MoOCl2 in C2/m was studied in PBE0, where its volume per atom equals 22.3 Å3/atom. trigonal Cs2HfF6 in #164 was studied in MS2, where its volume per atom equals 19.8 Å3/atom. As measured, Cs2HfF6 (P-3m1) has a volume of 19.65 Å³/atom (diffraction). Within r2SCAN+D3, hexagonal RbSc(SeO3)2 in #186 is found to have a volume per atom of 16.3 Å3/atom. Measurements on it find a volume of 16.57 Å³/atom (298 K, diffraction). Within B3LYP, monoclinic Cs3Nb2AsSe11 in #9 is found to have a volume per atom of 37.2 Å3/atom. In experiments on it, the volume is 31.08 Å³/atom (diffraction). filled skutterudite LaFe4Sb12 was studied in DFT (LDA), where its volume per atom equals 21.3 Å3/atom. heazlewoodite (Ni3S2) was studied in optB88-vdW, where its volume per atom equals 13.6 Å3/atom. In experiments on Ni3S2 (R32), the volume is 13.60 Å³/atom (diffraction). Co3O4 in Fd-3m was studied in AM05, where its volume per atom equals 9.1 Å3/atom. In the lab, it shows a volume of 9.43 Å³/atom (296 K, diffraction). cubic TmIn3 in #221 was studied in HSEsol, where its volume per atom equals 23.3 Å3/atom. In experiments on it, the volume is 22.10 Å³/atom (diffraction). Within rVV10, delafossite CoPdO2 in R-3m is found to have a volume per atom of 10.8 Å3/atom. Within optB86b-vdW, Hg7InS6Cl5 in P-1 is found to have a volume per atom of 25.6 Å3/atom. In experiments on it, the volume is 25.02 Å³/atom (293 K, diffraction). Ba5(BO3)3F in Pnma was studied in RPBE, where its volume per atom equals 17.5 Å3/atom. In experiments on it, the volume is 16.12 Å³/atom (293 K, diffraction). Within r2SCANh, wurtzite AlN in P63mc is found to have a volume per atom of 10.3 Å3/atom. Experimentally, it has a volume of 10.43 Å³/atom (diffraction). B2 CoAl in Pm-3m was studied in AM05, where its volume per atom equals 11.2 Å3/atom. zinc-blende BP was studied in PET-MAD (a learned potential that was trained on r2SCAN), at its own relaxed structure and not DFT's, where its volume per atom equals 11.7 Å3/atom. Measurements on it find a volume of 11.77 Å³/atom (diffraction). Within RPBE, α-Cd3P2 is found to have a volume per atom of 25.4 Å3/atom. Experimentally, Cd3P2 (Pn-3m) has a volume of 22.25 Å³/atom (diffraction). Within revPBE+D3, (NH4)6Sb4(SO4)3F12 in P3 is found to have a volume per atom of 10.6 Å3/atom. benitoite-type BaTiSi3O9 was studied in SCAN, where its volume per atom equals 13.3 Å3/atom. As measured, it has a volume of 13.31 Å³/atom (diffraction). Within rev-vdW-DF2, CdI2-type CoBr2 is found to have a volume per atom of 23.6 Å3/atom. face-centered cubic Pd was studied in DFT-r2SCAN, where its volume per atom equals 15.0 Å3/atom. Experimentally, it has a volume of 14.75 Å³/atom (diffraction). Within LAK, Na2ZnGe2Se6 in I4/mcm is found to have a volume per atom of 27.6 Å3/atom. Experimentally, Na2ZnGe2Se6 (I4/mcm) has a volume of 25.62 Å³/atom (293 K, diffraction). Within vdW-DF2, garnet-type Co3Al2Si3O12 is found to have a volume per atom of 10.1 Å3/atom. Measurements on it find a volume of 9.41 Å³/atom (diffraction). TaMn2 in P63/mmc was studied in PBE+D3, where its volume per atom equals 12.9 Å3/atom. As measured, it has a volume of 13.26 Å³/atom (diffraction). Within rVV10, monoclinic K4Ge(P2S6)2 in #15 is found to have a volume per atom of 25.4 Å3/atom. When it is measured, the volume is 25.91 Å³/atom (293 K, diffraction). hexagonal RhPb in #191 was studied in AM05, where its volume per atom equals 20.5 Å3/atom. In experiments on it, the volume is 20.61 Å³/atom (diffraction). Within vdW-DF-cx, α-alane (AlH3) is found to have a volume per atom of 8.2 Å3/atom. In the lab, AlH3 (Pnnm) shows a volume of 9.52 Å³/atom (293 K, diffraction). YNiSi3 in Cmmm was studied in LAK, where its volume per atom equals 16.5 Å3/atom. Experiment gives YNiSi3 (Amm2) a volume of 16.59 Å³/atom (diffraction). gadolinium orthoferrite (GdFeO3) was studied in vdW-DF3-opt2, where its volume per atom equals 11.4 Å3/atom. Experimentally, GdFeO3 (Pnma) has a volume of 11.50 Å³/atom (diffraction). KAg2SbS4 in I-42m was studied in DFT-r2SCAN, where its volume per atom equals 25.4 Å3/atom. In the lab, it shows a volume of 25.01 Å³/atom (diffraction). B1 GdN was studied in DFT-r2SCAN, where its volume per atom equals 15.6 Å3/atom. Measurements on it find a volume of 15.62 Å³/atom (diffraction). Within DFT-PBEsol, orthorhombic Cs4Ge(P2Se6)2 in #29 (remark: it relaxed far from the starting structure) is found to have a volume per atom of 31.9 Å3/atom. As measured, it has a volume of 32.01 Å³/atom (293 K, diffraction). cubic TiNiSb in #216 was studied in vdW-DF3-opt2, where its volume per atom equals 17.2 Å3/atom. Measurements on it find a volume of 16.92 Å³/atom (diffraction). calcium ferrite-type SrIn2O4 was studied in vdW-DF3-opt2, where its volume per atom equals 13.4 Å3/atom. Experiment gives it a volume of 13.10 Å³/atom (diffraction).